Q: What does GGA-PBEsol give for Na$_3$Mn$_2$BiO$_6$ [C2, no. 5] (+1.5% isotropic strain within the (001) plane)?
A: The maximum local spin moment is 3.475 μB, the total energy per atom referenced to zero strain is 3.531 meV/atom and the mean in-plane stress (negative in compression) is 3.329 GPa.

Q: What does LDA+U give for Cu$_2$MnHfS$_4$ [I$\bar{4}$2m, no. 121] (+2% isotropic strain within the (010) plane)?
A: The maximum local spin moment is 4.493 μB.

Task: estimate the r2SCAN+rVV10 result for Ca$_2$CoCuO$_4$ [Cmmm, no. 65] (remark: doubtful).
Answer: maximum local spin moment 2.415 μB

Q: What does HSE06 give for CsRb$_2$IrO$_4$ [I$\bar{4}$m2, no. 119]?
A: The maximum local spin moment is 0.974 μB.

Task: estimate the r2SCAN+rVV10 result for Ta$_2$WVO$_8$ [P3m1, no. 156].
Answer: maximum local spin moment 1.044 μB

Q: What does GGA-PBEsol give for LaV2O6 [C2/m]?
A: The maximum local spin moment is 0.495 μB.

Q: What does HSE03 give for U$_2$N$_2$S [P$\bar{3}$m1, no. 164]?
A: The maximum local spin moment is 1.938 μB.
Experimentally, U2N2S (P-3m1) has an ordered moment of 1.4 μB (for U, at 4 K, by neutron diffraction).

Q: What does Hartree-Fock give for LuCoGaO4 [Cm] (at 12 GPa)?
A: The maximum local spin moment is 2.771 μB.

Task: estimate the optB88-vdW result for HfVO$_4$ [C2/m, no. 12] (+2.4% isotropic strain within the (001) plane).
Answer: maximum local spin moment 0.956 μB

Task: estimate the PBEsol+U result for GdNbO4 [C2/c] (+3% biaxial strain in the (001) plane).
Answer: maximum local spin moment 6.849 μB

Q: What does LAK give for Pb$_2$FeTaO$_6$ (lead iron tantalate) [Pmm2, no. 25] (+2% uniaxial deformation along [001]) (remark: not the ground state)?
A: The maximum local spin moment is 4.150 μB.
In the lab, unstrained Pb2FeTaO6 (alloy, R3m) shows an ordered moment of 3.08 μB (for Fe, 10 K, neutron powder diffraction).

Task: estimate the HSE06 result for CrCo$_3$S$_6$ [R$\bar{3}$, no. 148].
Answer: maximum local spin moment 2.790 μB

Q: What does HSE06 give for ZrCrSb [Pnma, no. 62] (-0.8% uniaxial deformation along [010])?
A: The maximum local spin moment is 3.662 μB.

Q: What does r2SCAN+D4 give for C$_{14}$H$_{20}$CuF$_{12}$N$_2$O$_2$ [P2/c, no. 13]?
A: The maximum local spin moment is 0.620 μB.

Q: What does GGA-PBEsol give for SrCa$_5$Ir$_2$O$_{12}$ [P1, no. 1]?
A: The maximum local spin moment is 1.158 μB.

Q: What does optB86b-vdW+U give for LaCmBr3Cl3 [P-6] (+3% uniaxial strain along [11-20])?
A: The maximum local spin moment is 6.882 μB.

Task: estimate the AM05 result for Ba1 Fe1 O6 Sc1 Sr1 [F$\bar{4}$3m] (remark: not the ground state).
Answer: maximum local spin moment 2.272 μB

Q: What does GGA-PBEsol give for C$_8$H$_{28}$F$_{10}$N$_4$O$_2$Ti$_2$ [P2$_1$/c, no. 14] (remark: not the ground state)?
A: The maximum local spin moment is 0.681 μB.

Q: What does r²SCAN give for ilmenite nickel titanate [R$\bar{3}$, no. 148] (remark: not the ground state)?
A: The maximum local spin moment is 1.656 μB.
Measurements on it find an ordered moment of 2.3 μB (for Ni, neutron diffraction).

Q: What does GGA-PBEsol give for Rh$_8$Co [I4/mmm, no. 139] (under 8 GPa pressure) (remark: doubtful)?
A: The maximum local spin moment is 1.338 μB.

Q: What does GGA-PBEsol give for LaMn$_2$SiN [Cmcm, no. 63] (+0.75% uniaxial deformation along [100])?
A: The maximum local spin moment is 1.882 μB.

Q: What does AM05+U give for LaNiO2 [P4/mmm] (remark: doubtful)?
A: The maximum local spin moment is 0.000 μB.

Task: estimate the HISS result for TlErS$_2$ [P6$_3$/mmc, no. 194].
Answer: maximum local spin moment 2.787 μB

Q: What does HSE06 give for Tl$_2$LiMnH$_6$ [P$\bar{3}$m1, no. 164] (under 4 GPa pressure)?
A: The maximum local spin moment is 1.694 μB.